[DFT-HSE06] cesium rubidium nickel fluoride CsRbNi2F6 (Fm-3m, cubic): largest site-resolved magnetic moment = 1.77 μB, μ0M = 0.00 T, energy by which FM order is favored over the best competing order = -52 meV per magnetic atom
[DFT-r2SCAN] silver ruthenium oxide AgRuO3 (Pnma, orthorhombic): largest site-resolved magnetic moment = 1.25 μB, μ0M = 0.00 T, magnitude of the spin polarization at the Fermi level = 0.0 %, energy by which FM order is favored over the best competing order = -41 meV per magnetic atom
[DFT-PBE] lithium copper tungsten oxide Li2CuW2O8 (P-1, triclinic): largest site-resolved magnetic moment = 0.60 μB, μ0M = 0.00 T, energy by which FM order is favored over the best competing order = -4 meV per magnetic atom; vs experimental value: ordered moment = 0.65 μB (for Cu, at 1.5 K, by neutron diffraction, on a polycrystal)
[DFT-r2SCAN] Ti3Te (Fm-3m): largest site-resolved magnetic moment = 1.30 μB, μ0M = 0.00 T, magnitude of the spin polarization at the Fermi level = 0.0 %, energy by which FM order is favored over the best competing order = -179 meV per magnetic atom
[r²SCAN+U] Mg2MnCrO6 (P1): largest site-resolved magnetic moment = 2.63 μB, μ0M = 0.60 T, energy by which FM order is favored over the best competing order = 3 meV per magnetic atom
[DFT-r2SCAN] Zn3MnS4 (P3m1): largest site-resolved magnetic moment = 4.10 μB, μ0M = 0.00 T, energy by which FM order is favored over the best competing order = -173 meV per magnetic atom
[r²SCAN+U] ferric arsenate (Cmmm, orthorhombic): largest site-resolved magnetic moment = 3.98 μB, μ0M = 0.00 T, energy by which FM order is favored over the best competing order = -16.2 meV per magnetic atom; vs experimental value: FeAsO4 (P21/c): ordered moment = 4.01 μB (for Fe, 4.2 K, time-of-flight neutron powder diffraction)
[DFT-r2SCAN] EuAu intermetallic (Pnma, orthorhombic): largest site-resolved magnetic moment = 6.87 μB, μ0M = 1.56 T, magnitude of the spin polarization at the Fermi level = 35 %, energy by which FM order is favored over the best competing order = 17 meV per magnetic atom
[DFT-r2SCAN] silver manganese iron selenide AgMn2FeSe4 (P-42m, tetragonal): largest site-resolved magnetic moment = 4.12 μB, μ0M = 0.00 T, energy by which FM order is favored over the best competing order = -446.3 meV per magnetic atom
[DFT-PBE] lanthanum manganese germanide LaMnGe (P4/nmm, tetragonal): largest site-resolved magnetic moment = 3.13 μB, μ0M = 0.00 T, magnitude of the spin polarization at the Fermi level = 0.0 %, energy by which FM order is favored over the best competing order = -163 meV per magnetic atom; vs experimental value: ordered moment = 2.41 μB (for Mn, 280 K, neutron powder diffraction)
[r²SCAN+U] lithium cobalt chromium fluoride LiCoCrF6 (Cmmm, orthorhombic): largest site-resolved magnetic moment = 2.63 μB, μ0M = 0.00 T, energy by which FM order is favored over the best competing order = -7 meV per magnetic atom
[DFT-PBE] thorium cobalt silicide ThCo2Si2 (I4/mmm, tetragonal): largest site-resolved magnetic moment = 0.55 μB, μ0M = 0.16 T, magnitude of the spin polarization at the Fermi level = 33 %, energy by which FM order is favored over the best competing order = 9 meV per magnetic atom
[DFT-r2SCAN] lithium manganese bismuth arsenide Li3Mn3BiAs2 (P-62m, hexagonal): largest site-resolved magnetic moment = 4.03 μB, μ0M = 0.00 T, energy by which FM order is favored over the best competing order = -213 meV per magnetic atom
[DFT-r2SCAN] gadolinium rhenium carbide Gd2ReC2 (Pnma, orthorhombic): largest site-resolved magnetic moment = 7.04 μB, μ0M = 0.00 T, magnitude of the spin polarization at the Fermi level = 0.0 %, energy by which FM order is favored over the best competing order = -13 meV per magnetic atom
[DFT-PBEsol] sodium manganese dioxide (Cmc21, orthorhombic): largest site-resolved magnetic moment = 3.00 μB, μ0M = 0.00 T, energy by which FM order is favored over the best competing order = -138 meV per magnetic atom; vs experimental value: NaMnO2 (C2/m): ordered moment = 2.92 μB (for Mn, neutron powder diffraction)
[r²SCAN+U+rVV10] chromium zirconium fluoride CrZrF6 (I4/mmm, tetragonal): largest site-resolved magnetic moment = 3.15 μB, μ0M = 0.00 T, energy by which FM order is favored over the best competing order = -1 meV per magnetic atom
[r²SCAN+U] thallium manganese bromide TlMnBr3 (Pnma, orthorhombic): largest site-resolved magnetic moment = 4.55 μB, μ0M = 0.00 T, energy by which FM order is favored over the best competing order = -26 meV per magnetic atom
[DFT-r2SCAN] lithium manganese(III) oxide (I41/a, tetragonal): largest site-resolved magnetic moment = 3.21 μB, μ0M = 0.00 T, energy by which FM order is favored over the best competing order = -45 meV per magnetic atom; vs experimental value: LiMnO2 (Pmmn): ordered moment = 3.69 μB (for Mn, 11 K, neutron powder diffraction)
[r²SCAN+rVV10] Zn2CoSe3·8H2O (P21) (remark: the magnetic order is undecided): largest site-resolved magnetic moment = 2.35 μB, μ0M = 0.00 T, energy by which FM order is favored over the best competing order = -85 meV per magnetic atom
[DFT-r2SCAN] silver cobalt chromium oxide Ag2CoCrO4 (P-3m1, trigonal): largest site-resolved magnetic moment = 2.36 μB, μ0M = 0.00 T, energy by which FM order is favored over the best competing order = -37 meV per magnetic atom
[DFT-r2SCAN] GdAcO3 (Pnma): largest site-resolved magnetic moment = 6.84 μB, μ0M = 0.00 T, energy by which FM order is favored over the best competing order = -1 meV per magnetic atom
[DFT-PBE] KBaMoF6 (Cmcm): largest site-resolved magnetic moment = 1.60 μB, μ0M = 0.00 T, energy by which FM order is favored over the best competing order = -122 meV per magnetic atom
[r²SCAN+rVV10] chromium titanium vanadium oxide CrTiV2O6 (R3, rhombohedral): largest site-resolved magnetic moment = 2.34 μB, μ0M = 0.00 T
[DFT-r2SCAN] cubic cesium europium chloride: largest site-resolved magnetic moment = 6.85 μB, μ0M = 0.46 T, energy by which FM order is favored over the best competing order = 1 meV per magnetic atom